Simulation summary

With PBE, we obtain for TiNbSi4 [I4/mmm] a cell volume per atom of 16.7 Å³ per atom.
With PBEsol, we obtain for Mn2HgSn [Pmmm] (remark: not the ground state) a net spin moment of 1.73 Bohr magnetons per atom.
Calculations on L11 NiCu [R-3m] (at 1.5 GPa) with PBE (remark: doubtful) yield an electronic density of states near the Fermi level (within about 0.2 eV) of 0.871 states/eV per atom and a spin polarization near the Fermi level of -21.95 %.
Calculations on Tb2CoGa8 [P4/mmm] with PBE yield a cell volume per atom of 18.3 Å³ per atom.
Calculations on SnGeIn2Te5 [R3m] with optB88-vdW yield a cell volume per atom of 32.6 Å³ per atom.
Calculations on ScTaO4 [P21/c] (on the lattice of YTaO4) with r2SCAN yield an average nearest-neighbor distance of 2.041 Å and an average distance from the Sc site to its 6 nearest neighbors of 2.221 Å.
Calculations on Be2InN2Cl [P-6m2] with mBJ (remark: doubtful) yield a harmonic average of the effective mass of holes over crystal directions of 0.980 m_0.
Calculations on hexagonal diamond Si [P63/mmc] (uniaxial [1-100] strain of -1%) with modified Tersoff (force field) yield a cell volume per atom of 19.9 Å³ per atom. In experiments on unstrained Si (Fd-3m), the volume is 20.02 Å³/atom (diffraction).
With MEAM (force field), we obtain for L10 FePt [P4/mmm] a cell volume per atom of 13.3 Å³ per atom. Experiment gives it a volume of 13.70 Å³/atom (diffraction).
With PBE+D3(BJ), we obtain for Fe2PBr [P4mm] (spin-paired calculation) (remark: doubtful) an energy difference E − E(FM start) of 101.5 meV per Fe atom.
With PBEsol, we obtain for CdGa2As2 [Cmmm] (remark: doubtful: it includes the strain energy of another functional's geometry) a formation energy of 0.11 eV/atom.
Calculations on Ti2Ru4PtAl3 [R3m] (uniaxial ε_[0001] = +3%, ε_⊥ = 0) with r2SCAN (remark: doubtful) yield a strain energy per atom of 13.01 meV atom⁻¹.
Calculations on beta-GaS [P63/mmc] with HSE06@PBE yield a calculated energy gap of 2.24 eV. As measured, it has a band gap of 2.4 eV (approximate).
Calculations on rocksalt InAs (+1.6% (111) biaxial strain) with r2SCAN (remark: without LO-TO splitting) yield a highest optical phonon frequency at Γ of 108 1/cm. Experiment gives unstrained InAs (F-43m) a highest zone-centre phonon of 214.8 cm⁻¹.
With PBE, we obtain for ordered Si0.5Ge0.25Sn0.25 [Cm] (uniaxial [100] strain of -3.6%) a calculated energy gap of 0.00 eV.
With HSE06@PBE, we obtain for zinc-blende GeC [F-43m] (-2.25% biaxial strain in the (110) plane, other dimensions held) a calculated E_g^dir of 4.964 eV.
Calculations on TiSiC2 [P63mc] (+3% (0001) biaxial strain, out-of-plane dimension fixed) with PBEsol yield a lowest optical phonon frequency at Γ (imaginary shown as negative) of 95.84 1/cm.
With optB88-vdW, we obtain for Ag [R-3m] (external pressure of 2 GPa) an electronic density of states near the Fermi level (within about 0.2 eV) of 0.280 states/eV per atom and an average Fermi velocity of 13.28 10⁵ m/s.
Calculations on BiTaC2 [R3m] with r²SCAN+rVV10 yield a cell volume per atom of 19.2 Å³ per atom.
With r2SCAN, we obtain for ZrMoN2 [P-3m1] (external pressure of 7.5 GPa) a cell volume per atom of 10.8 Å³ per atom.
With PBE+rVV10L, we obtain for ordered PdGe0.5Si0.5 [P21] (remark: doubtful: it includes the strain energy of another functional's geometry) a formation energy of -0.38 eV/atom.
Calculations on ordered In0.5Ga0.5Se [R3m] with LDA yield a cell volume per atom of 25.8 Å³ per atom.
Calculations on Cs2Sc2SO3 [R-3m] with PW91 (remark: doubtful) yield a harmonic average of the effective mass of holes over crystal directions of 1.865 m_0.
With PBE, we obtain for GaB5N5P [P3m1] a cell volume per atom of 7.8 Å³ per atom.
Calculations on ZrPtGe [F-43m] with PBE (remark: without LO-TO splitting) yield a highest optical phonon frequency at Γ of 203 1/cm.
Calculations on CaCo2HfO6 [R32] with PBEsol yield a cell volume per atom of 9.5 Å³ per atom.
With SevenNet-0 (machine-learned potential), we obtain for Bi2ScAlO6 [P-6m2] a cell volume per atom of 14.1 Å³ per atom.
With PET-MAD-S 1.6 (machine-learned potential), we obtain for ScAlGa2N4 [R3m] (+1.6% biaxial strain in the (0001) plane, other dimensions held) a strain energy per atom of 9.187 meV atom⁻¹ and a mean in-plane stress (negative in compression) of 9.364 GPa.
With revPBE, we obtain for CsAgF2 [R-3m] a cell volume per atom of 21.5 Å³ per atom.
Calculations on KLaSn2O6 [P4/mmm] (external pressure of 10 GPa) with PBE yield a relative volume change of -5.894 %.
With RPBE, we obtain for Al3N2P [P3m1] a formation energy of -0.81 eV/atom.
Calculations on ScFeRh [Imma] with PET-OMat-S (machine-learned potential) yield a lowest optical phonon frequency at Γ (imaginary shown as negative) of 107.6 1/cm.